{"formula": "PbSnSSe", "sg": "Pmm2", "xc": "SevenNet-l3i5 (machine-learned potential)", "remark": "without LO-TO splitting", "highest zone-center phonon [cm⁻¹]": 163}
{"formula": "Si", "case": "sheet", "xc": "PET-OMat-S (machine-learned potential)", "remark": "without LO-TO splitting", "highest zone-center phonon [cm⁻¹]": 574}
{"formula": "LaNbC2", "sg": "P4/mmm", "case": "on the lattice of ScNbC2", "xc": "PBEsol", "remark": "without LO-TO splitting", "highest zone-center phonon [cm⁻¹]": 709}
{"formula": "CoO", "sg": "P42/mmc", "xc": "SevenNet-0 (machine-learned potential)", "remark": "without LO-TO splitting", "highest zone-center phonon [cm⁻¹]": 254, "lab value": "CoO (Fm-3m): highest zone-centre phonon 335.2 cm⁻¹ (295 K, infrared reflectivity)"}
{"formula": "Bi4O3Se3", "sg": "C2", "xc": "PBE+D3(BJ)", "remark": "without LO-TO splitting", "highest zone-center phonon [cm⁻¹]": 405}
{"formula": "ordered RuGe0.5Si0.5", "sg": "P4/mmm", "xc": "PET-OMat-S (machine-learned potential)", "remark": "without LO-TO splitting", "highest zone-center phonon [cm⁻¹]": 264}
{"formula": "hcp Al", "sg": "P6_3/mmc", "xc": "PBE", "remark": "without LO-TO splitting", "highest zone-center phonon [cm⁻¹]": 297}
{"formula": "TiRuIrAl", "sg": "P4mm", "case": "+1% uniaxial strain along [110]", "xc": "r2SCAN", "remark": "without LO-TO splitting", "highest zone-center phonon [cm⁻¹]": 413}
{"formula": "InAl6Sb5As2", "sg": "Imm2", "xc": "PET-MAD-S 1.6 (machine-learned potential)", "remark": "without LO-TO splitting", "highest zone-center phonon [cm⁻¹]": 346}
{"formula": "cubic perovskite LaAlO3", "case": "+1% equibiaxial strain in (001)", "xc": "PBE", "remark": "without LO-TO splitting", "highest zone-center phonon [cm⁻¹]": 667}
{"formula": "MgAg2Sc", "sg": "Fm-3m", "xc": "PBE", "remark": "without LO-TO splitting", "highest zone-center phonon [cm⁻¹]": 226}
{"formula": "CsCl-type ZrRu", "xc": "SCAN", "remark": "without LO-TO splitting", "highest zone-center phonon [cm⁻¹]": 190}
{"formula": "1T-Sc2CCl2", "xc": "rVV10", "remark": "without LO-TO splitting", "highest zone-center phonon [cm⁻¹]": 578}
{"formula": "ordered W0.5Mo0.5SSe", "sg": "P-6m2", "case": "pressurized to 8 GPa", "xc": "PBE+D3(BJ)", "remark": "without LO-TO splitting", "highest zone-center phonon [cm⁻¹]": 474}
{"formula": "NaN3", "sg": "C2/m", "case": "pressurized to 3 GPa", "xc": "PBEsol", "remark": "without LO-TO splitting", "highest zone-center phonon [cm⁻¹]": 2275}
{"formula": "SnSi2Ge3", "sg": "I-4m2", "xc": "r2SCAN", "remark": "without LO-TO splitting", "highest zone-center phonon [cm⁻¹]": 392}
{"formula": "Ge5C7", "sg": "P3m1", "xc": "GFN1-xTB (tight binding)", "remark": "without LO-TO splitting", "highest zone-center phonon [cm⁻¹]": 1161}
{"formula": "In4Al2B2Sb3As5", "sg": "P1", "xc": "PET-OMAD-S+D3(BJ) (machine-learned potential)", "remark": "without LO-TO splitting", "highest zone-center phonon [cm⁻¹]": 570}
{"formula": "ordered In0.5Ga0.5Sb", "sg": "P3m1", "xc": "PET-OMat-S (machine-learned potential)", "remark": "without LO-TO splitting", "highest zone-center phonon [cm⁻¹]": 189}
{"formula": "Ru2PtNiSi8", "sg": "R3m", "xc": "SevenNet-l3i5 (machine-learned potential)", "remark": "without LO-TO splitting", "highest zone-center phonon [cm⁻¹]": 386}
{"formula": "TlAl2P3", "sg": "I-4m2", "xc": "PET-OMat-S (machine-learned potential)", "remark": "without LO-TO splitting", "highest zone-center phonon [cm⁻¹]": 411}
{"formula": "ThSi", "sg": "P6_3/mmc", "xc": "r2SCAN", "remark": "without LO-TO splitting", "highest zone-center phonon [cm⁻¹]": 250}
{"formula": "ScSbSeTe2", "case": "sheet, +4% biaxial strain in its plane", "xc": "r2SCAN", "remark": "without LO-TO splitting", "highest zone-center phonon [cm⁻¹]": 227}
{"formula": "Cu2O", "sg": "Pn-3m", "case": "-1.2% biaxial strain in the (111) plane", "xc": "revPBE+D3", "remark": "without LO-TO splitting", "highest zone-center phonon [cm⁻¹]": 627, "lab value": "unstrained Cu2O (Pn-3m): highest zone-centre phonon 79 meV, or 637 cm⁻¹ (Γ4- (Γ15-) mode)"}
{"formula": "HgZnTe2", "sg": "P-4m2", "case": "+3% biaxial strain in the (110) plane, other dimensions held", "xc": "Stillinger-Weber (force field)", "remark": "without LO-TO splitting", "highest zone-center phonon [cm⁻¹]": 248}
{"formula": "BaAg2TiSe4", "sg": "I222", "xc": "PET-MAD-S 1.6 (machine-learned potential)", "remark": "without LO-TO splitting", "highest zone-center phonon [cm⁻¹]": 324}
{"formula": "ordered Mg0.5Zn0.5SnO3", "sg": "R3", "xc": "PBEsol", "remark": "without LO-TO splitting", "highest zone-center phonon [cm⁻¹]": 610}
{"formula": "InAlS3", "sg": "P6_3/mmc", "case": "+1% axial strain along [11-20] at fixed cross-section", "xc": "PBEsol", "remark": "without LO-TO splitting", "highest zone-center phonon [cm⁻¹]": 439}
{"formula": "Zn2HgS2Te", "sg": "P3m1", "xc": "Stillinger-Weber (force field)", "remark": "without LO-TO splitting", "highest zone-center phonon [cm⁻¹]": 446}
{"formula": "Ge2HfSnO6", "sg": "P4/mmm", "xc": "r2SCAN+rVV10", "remark": "without LO-TO splitting", "highest zone-center phonon [cm⁻¹]": 832}
{"formula": "SnCdO2", "sg": "P4mm", "case": "using the SnZnO2 cell parameters", "xc": "PBE+D3(BJ)", "remark": "without LO-TO splitting", "highest zone-center phonon [cm⁻¹]": 485}
{"formula": "HgTe", "sg": "P3_221", "xc": "rev-vdW-DF2", "remark": "without LO-TO splitting", "highest zone-center phonon [cm⁻¹]": 159, "lab value": "HgTe (zinc blende, F-43m): highest zone-centre phonon 116 cm⁻¹ (film, 1.5 K, resonant Raman scattering)"}